{"compound": "monoclinic Al3Ga2N6Sc", "space_group": "Cm, No. 8", "method": "PET-MAD-S 1.6 (machine-learned potential)", "V/N [A^3/atom]": 11.4}
{"compound": "cubic Fe4N (tetrairon nitride)", "space_group": "Pm-3m, No. 221", "method": "SevenNet-l3i5 (machine-learned potential)", "V/N [A^3/atom]": 10.1, "expt.": "Fe4N (P-43m): volume = 10.89 Å³/atom (diffraction)"}